Calculations on cubic Ba2AlBiO6 (Fm-3m, no. 225) with PBEsol (remark: without LO-TO splitting) yield a highest Γ-point phonon frequency of 675 cm^-1.

With HSE06, we obtain for tetragonal NbRh2Al3 (P4/mmm, no. 123) (under biaxial strain of -1% in the (001) plane) (remark: without LO-TO splitting) a highest Γ-point phonon frequency of 417 cm^-1.

Calculations on tetragonal HfZr3V4N4 (I4mm, no. 107) with MACE-MPA-0 (machine-learned potential) (remark: without LO-TO splitting) yield a highest Γ-point phonon frequency of 531 cm^-1.

Calculations on tetragonal HfTiSi2S8 (I-4m2, no. 119) (under uniaxial strain of -2.25% in the [100] direction) with r²SCAN+D3(BJ)-ATM (remark: without LO-TO splitting) yield a highest Γ-point phonon frequency of 620 cm^-1.

With r²SCAN+D3(BJ)-ATM, we obtain for monoclinic Rb2OsO2F4 (C2/m, no. 12) (shear strain of +2.25% between the [010] and [100] directions) (remark: without LO-TO splitting) a highest Γ-point phonon frequency of 957 cm^-1.

Calculations on tetradymite-type Sb2SeTe2 (R-3m, no. 166) with optB88-vdW (remark: without LO-TO splitting) yield a highest Γ-point phonon frequency of 173 cm^-1. In experiments on Sb2SeTe2 (R-3m), the highest zone-centre phonon is 168 cm⁻¹ (rhombohedral tetradymite-type, 300 K, polarised micro-Raman).

Calculations on orthorhombic InTiZnGa (Pmmm, no. 47) with PET-MAD-S 1.6 (machine-learned potential) (remark: without LO-TO splitting) yield a highest Γ-point phonon frequency of 239 cm^-1.

Calculations on FrLuTe2 (P63/mmc) with r2SCAN (remark: without LO-TO splitting) yield a highest Γ-point phonon frequency of 154 cm^-1.